Calculations on tungsten silicide in P4/mmm (in the FeSi2 lattice) with PET-OMat-S (machine-learned potential) (remark: without LO-TO splitting) yield a highest phonon wavenumber at q = 0 (without LO–TO splitting) of 717 cm⁻¹. In the lab, WSi2 (I4/mmm) shows a highest zone-centre phonon of 450 cm⁻¹ (film, Raman scattering).
With GGA-PBEsol, we obtain for ordered In0.5Ga0.5P in P3m1 (+5.4% shear deformation between [1-100] and [11-20]) (remark: without LO-TO splitting) a highest phonon wavenumber at q = 0 (without LO–TO splitting) of 352 cm⁻¹. Experiment gives unstrained In0.5Ga0.5P (alloy, F-43m) a highest zone-centre phonon of 372 cm⁻¹ (infrared transmission).